orthorhombic SmTiO3 (Pnma) (at a temperature of 300 K) was studied in r2SCAN+U, where its lattice thermal conductivity (a) equals 6.4 W/(m K), its lattice thermal conductivity (b) equals 6.0 W/(m K) and its lattice thermal conductivity (c) equals 6.2 W/(m K). orthorhombic ordered Sc0.5Al0.5N (Pmc21) (at a temperature of 300 K) was studied in DFT-r2SCAN, where its lattice thermal conductivity equals 55 W/(m K), its isotopically pure lattice thermal conductivity equals 55 W/(m K), its lattice thermal conductivity in 100 nm grains equals 29 W/(m K), its lattice thermal diffusivity equals 24 mm²/s, its isochoric heat capacity equals 2.32 MJ/(m³ K) and its heat capacity weighted anharmonic linewidth percent of frequency equals 0.52. Within DFT-r2SCAN, monoclinic AgCuF4 (P21/c) (at a temperature of 300 K) is found to have a lattice thermal conductivity of 2.4 W/(m K), an isotopically pure lattice thermal conductivity of 2.4 W/(m K), a lattice thermal conductivity in 100 nm grains of 2.1 W/(m K), a lattice thermal diffusivity of 0.85 mm²/s, an isochoric heat capacity of 2.79 MJ/(m³ K) and a heat capacity weighted anharmonic linewidth percent of frequency of 4.8. Within r2SCAN+rVV10, monoclinic As2P (C2/m) (at a temperature of 600 K) is found to have a lattice thermal conductivity of 5.6 W/(m K), an isotopically pure lattice thermal conductivity of 5.6 W/(m K), a lattice thermal conductivity in 100 nm grains of 4.0 W/(m K), a lattice thermal diffusivity of 3.6 mm²/s, an isochoric heat capacity of 1.57 MJ/(m³ K) and a heat capacity weighted anharmonic linewidth percent of frequency of 1.5. monoclinic antimony(III) sulfide (P21/c) (at a temperature of 300 K) was studied in r2SCAN+rVV10, where its lattice thermal conductivity (a) equals 1.9 W/(m K), its lattice thermal conductivity (b) equals 0.76 W/(m K) and its lattice thermal conductivity (c) equals 2.8 W/(m K). Experimentally, Sb2S3 (Pnma) has a thermal conductivity of 1.3 W/(m K) (300 K). Within DFT-r2SCAN, trigonal SrGeWO6 (P312) (at a temperature of 300 K) is found to have a lattice thermal conductivity of 4.1 W/(m K), an isotopically pure lattice thermal conductivity of 4.2 W/(m K), a lattice thermal conductivity in 100 nm grains of 3.0 W/(m K), a lattice thermal diffusivity of 1.8 mm²/s, an isochoric heat capacity of 2.29 MJ/(m³ K) and a heat capacity weighted anharmonic linewidth percent of frequency of 2.8. Within DFT-r2SCAN, orthorhombic Mn2GeSe4 (Pnma) (at a temperature of 600 K) is found to have a lattice thermal conductivity of 0.93 W/(m K), an isotopically pure lattice thermal conductivity of 0.94 W/(m K), a lattice thermal conductivity in 100 nm grains of 0.82 W/(m K), a lattice thermal diffusivity of 0.53 mm²/s, an isochoric heat capacity of 1.74 MJ/(m³ K) and a heat capacity weighted anharmonic linewidth percent of frequency of 6.7. orthorhombic Y2Te2S (Ibam) (at a temperature of 300 K) was studied in r2SCAN+rVV10, where its lattice thermal conductivity (a) equals 1.7 W/(m K), its lattice thermal conductivity (b) equals 2.1 W/(m K) and its lattice thermal conductivity (c) equals 1.7 W/(m K).